DFT results

Formula  Space group  System  Theory  Remark  Result  measured
Sb4PO4Cl  C2/m  -  SevenNet-l3i5 (machine-learned potential)  without LO-TO splitting  maximum zone-center phonon frequency (no LO-TO splitting) 493 cm⁻¹  -
2H-copper gallium oxide  -  -  PBE  -  B_0 150 GPa  CuGaO2 (delafossite, R-3m): bulk modulus 202 GPa (powder)
Nb2CrFeCo8  P63mc  -  PBE  -  magnetic moment 1.20 μ_B/atom  -
Ge2BiSb3Te8  Pm  -1.6% biaxial strain parallel to (001)  rev-vdW-DF2  -  volume per atom 31.0 Å³ per atom  -
Cs2Au2I3Cl3  Fmm2  uniaxial strain ε = -1.2% along [001]  PBE  -  elastic strain energy 0.307 meV per atom; longitudinal stress in uniaxial tension (+) or compression (−) -0.211 GPa  -
Pb2SeTe  P3m1  -  MACE-MPA-0 (machine-learned potential)  -  heat of formation -0.38 eV atom⁻¹  -
CaLaGaO4  I4mm  -  MACE-MPA-0 (machine-learned potential)  -  heat of formation -2.88 eV atom⁻¹  -
Ti6NbN7  R-3m  -  PBE  -  B_0 281 GPa  -
CuAl4  Ccce  at 10 GPa  PBEsol  -  longest Al bond length in the first coordination shell 2.978 Å; ΔV/V_0 -9.394 %  -
MnIn4  Im-3m  -  LDA  -  average DOS within approximately ±0.4 eV of the Fermi level 0.373 states/eV per atom; maximum spin magnetic moment on a single atom 1.511 μ_B  -
NbHfO4  Cmmm  -  r²SCAN  -  average DOS within approximately ±0.2 eV of the Fermi level 0.432 states/eV per atom  -
TlGaPAs  R3m  -  WC  doubtful  average DOS within approximately ±0.2 eV of the Fermi level 0.068 states/eV per atom  -
platinum silicide (PtSi)  F-43m  -  PBE  -  volume per atom 20.0 Å³ per atom  PtSi (Pnma): volume 14.95 Å³/atom (diffraction)
In2MoO6  P-31m  -  PBEsol  -  static relative permittivity 41.0  -
lanthana (La2O3)  Pbcn  -  HSE06@PBE  -  calculated minimum direct band gap 5.765 eV  La2O3 (C-form, Ia-3): optical gap 5.6 eV (film, onset of strong absorption, UV absorption edge)
spinel zinc gallate  Fd-3m  uniaxial strain ε = +3% along [111]  HSE06@PBE  -  calculated minimum direct band gap 4.220 eV  -
TaHf2C3  Immm  -  PET-MAD-S 1.6 (machine-learned potential)  -  B_0 235 GPa  -
Cd2Zn6S6TeSe  Pm  +3% equibiaxial strain in (100), other strain components zero  PET-OMAD-S (machine-learned potential)  -  elastic strain energy 17.75 meV per atom; ⟨σ_∥⟩ (tension positive) 4.033 GPa  -
CsLuTi2O6  Amm2  1.5 GPa  HSE06  -  calculated minimum direct band gap 4.461 eV  -
manganese diselenide (MnSe2)  Pa-3  -  vdW-DF-cx  -  average DOS within approximately ±0.4 eV of the Fermi level 0.727 states/eV per atom; spin polarization P close to the Fermi level -88.50 %; maximum spin magnetic moment on a single atom 1.130 μ_B  MnSe2 (cubic, Pa-3): ordered moment 5 μB (for Mn, 4.2 K)
Ti2GaAl  Pmmm  +2% biaxial strain parallel to (001)  PET-OMAD-S (machine-learned potential)  -  volume per atom 15.8 Å³ per atom  -
NiAs-type niobium monosulfide  -  +3% biaxial strain parallel to (0001)  PBEsol  without LO-TO splitting  maximum zone-center phonon frequency (no LO-TO splitting) 382 cm⁻¹  -
Sn5S4Te  I4/m  -  SevenNet-l3i5 (machine-learned potential)  -  heat of formation -0.36 eV atom⁻¹  -
Y2Hf3C4P  R3m  at the lattice parameters of Sc2Hf3C4P  PBEsol  -  mean nearest-neighbor separation 2.307 Å; average Y-site bond length (first coordination sphere) 2.402 Å  -